I$_{2}$PbS$_{2}$Sn$_{2}$ in C2/m | DFT (r2SCAN) | energy of formation: -0.63 eV/atom
Cd$_{2}$HgMg$_{2}$S$_{5}$ in R3m | optB86b-vdW | theoretical smallest direct gap: 0.922 eV
As$_{3}$GaIn$_{2}$ in Imm2 | PET-OMAD-S (machine-learned potential) | volume: 26.3 Å³/atom
AlCa$_{2}$O$_{6}$Ta in Fm-3m | DFT (PBEsol) (remark: without LO-TO splitting) | top optical phonon: 910 cm-1
CrPd$_{2}$Zn in Fmmm | DFT-LDA | density of states within about 0.4 eV of the Fermi level: 0.682 states/eV per atom | largest spin moment on one atom: 3.027 μB
LaPt$_{2}$Sc in Amm2 | PET-MAD-S 1.6 (machine-learned potential) | volume: 21.9 Å³/atom
Ba$_{3}$HfO$_{9}$Zr$_{2}$ in P-3m1 | DFT (r2SCAN) | lattice constant a: 5.934 Å | lattice constant c: 7.267 Å | density: 6.872 g/cm³ | mean distance to the nearest neighbour: 2.268 Å | mean distance from Zr to its 6 nearest neighbours: 2.103 Å
cubic barium ruthenate | DFT (r2SCAN) (remark: doubtful) | net moment: 0.46 μB/atom; vs experiment: saturation moment per atom = 0.16 μB (3C cubic perovskite)
Pb$_{4}$SSeSn$_{2}$Te$_{4}$ in C2 | PET-OMAD-S (machine-learned potential) | volume: 30.5 Å³/atom
O$_{8}$SiSn$_{3}$ in C2 | DFT (PBEsol) | mean electron mass: 0.60 m_e
AuBa$_{2}$Cu in R3m, -2.4% strain applied along the [1-100] axis | DFT (PBEsol) | lowest optical phonon at the zone centre (negative if imaginary): 46.38 cm⁻¹
YNiHgGe2 in I-4m2 | DFT (r2SCAN) | volume: 18.6 Å³/atom
CaCo3B in Pm-3m | DFT (r2SCAN) (remark: doubtful: the cell's symmetry or starting geometry may have kept it from a lower structure) | density: 5.807 g/cm³ | mean distance to the nearest neighbour: 2.178 Å | lattice constant a: 4.023 Å | mean distance from the Co site to its first shell of neighbours: 2.012 Å
B19 MoRh | RPA@r2SCAN (remark: doubtful: it includes the strain energy of another functional's geometry) | energy of formation: -0.21 eV/atom
Fe$_{2}$Hf$_{3}$Ni in P4/mmm, +3% strain applied along the [100] axis | OFR2 | density of states within about 0.2 eV of the Fermi level: 0.866 states/eV per atom | uniaxial stress, positive in tension: 6.529 GPa
Ba2Ca2AgAu3Bi4 in Cm | DFT (PBEsol) | density of states within about 0.4 eV of the Fermi level: 0.159 states/eV per atom | energy of mixing from BaCaAu2Bi2 and BaCaAg2Bi2 in the P-3m1 structure: -1.322 meV/atom